At the PBEsol level, tetragonal AlCu₃ (space group I4/mmm, tetragonal) shows a K0 of 153 GPa.
According to r2SCAN, monoclinic Ti₅Li₃O₈ (space group C2, monoclinic) has a K0 of 190 GPa.
According to r2SCAN, cubic AlCu₃Li₈Si₄ (space group P4̄3m, cubic) has a formation energy from the elements of -0.29 eV/atom.
According to r2SCAN, orthorhombic ScSbO₄ (space group Cmmm, orthorhombic) has a modulus of rigidity of 100 GPa and an E-modulus of 256 GPa.
At the r2SCAN+D4 level, orthorhombic BiLaTe₅ (space group Cmcm, orthorhombic) shows an Ep,mid/Ep,max of the three principal plasma energies of 0.98 and a solar absorptance of a flat surface of 40 %.
According to r2SCAN, Ti2GeSi3 (space group C2) has a magnetization M of 0.00 Bohr magnetons per atom.
At the HSE06 level, orthorhombic cadmium titanium oxide (space group Pnma, orthorhombic) shows a V/N of 10.9 Å^3/atom. When CdTiO3 (Pna21) is measured, the volume is 11.03 Å³/atom (diffraction).
According to PBEsol, wulfenite (lead(II) molybdate) (space group I4₁/a, tetragonal) (temperature: 300) has a maximum directional κ_lat at room temperature from the phonon BTE with PBEsol force constants of 1.43 W/mK, an average lattice thermal conductivity of the isotopically pure crystal at room temperature (BTE, PBEsol) of 1.38 W/mK, a 4ph share of the total scattering rate of heat-carrying phonons in a PBEsol phonon BTE calculation at room temperature of 14.6 %, a phonon mean free path at 50% cumulative lattice thermal conductivity at room temperature (BTE, PBEsol) of 5.9 nm, a lattice thermal conductivity along the a axis at room temperature from the Boltzmann transport equation with the PBEsol functional of 1.43 W/mK and a lattice thermal conductivity along the b axis at room temperature from the Boltzmann transport equation with PBEsol of 1.43 W/mK. In experiments on it, the thermal conductivity is 1.5 W/(m K) (295 K, quoted from Pinnow et al.).